## Al₃CoCuNi [Pm, no. 6], (010)-plane biaxial strain: -1.5%
PBEsol results
net magnetic moment μ: 0.07 μ_B/atom

## α-O₄Sr₂V [I4/mmm, no. 139]
r2SCAN results
volume: 13.1 Å³/atom
experimental value: volume = 13.22 Å³/atom (diffraction)

## GaIn₃SSe₃ [P3m1, no. 156], P = 2 GPa
r2SCAN+D3(BJ) results
dilatation ΔV/V: -5.686 %

## As₅Ga₅InSb [P3m1, no. 156], (0001)-plane biaxial strain: +2.4%
r2SCAN results
strain perpendicular to the (0001) plane: -0.894 %

## ordered In₀.₂Ga₀.₈P [I4̄m2, no. 119]
GFN1-xTB (tight binding) results
shear modulus (VRH average): 37.65 GPa
modulus of elasticity (Hill average): 96.11 GPa
elastic stiffness constant C11: 128.0 GPa
elastic stiffness constant C12: 31.39 GPa
elastic stiffness constant C13: 54.63 GPa
elastic stiffness constant C33: 107.5 GPa

## polydymite (trinickel tetrasulfide), uniaxially strained by +3% along [111], zero transverse strain
r2SCAN results
average nearest-neighbor distance ⟨d_NN⟩: 2.220 Å
minimum distance from S to its nearest neighbors: 2.187 Å
d_max from S to its first coordination shell: 2.297 Å

## ScTaO4 [Cmc21]
r2SCAN results
remark: doubtful
hole effective mass (harmonic mean over directions): 1.906 mₑ

## AgCl₅K₄ [Immm, no. 71]
PET-OMat-S (machine-learned potential) results
lowest optical phonon frequency at Γ (imaginary shown as negative): -65.81 1/cm

## PtSSe [P3m1], P3m1 order with 60% unlike pairs
rev-vdW-DF2 results
remark: doubtful: it relaxed to a cell whose proportions differ from the given one's by over 8%
volume: 20.0 Å³/atom

## Ti4GeSi7 [C2]
LDA results
electronic density of states near the Fermi level (within about 0.4 eV): 0.354 states/eV per atom

## OsSe2 [Pa-3]
PET-MAD-S 1.6 (machine-learned potential) results
volume: 17.9 Å³/atom
experimental value: volume = 17.52 Å³/atom (diffraction)

## BaGeH₂O₄ [I4̄2d, no. 122]
PBEsol results
volume: 12.5 Å³/atom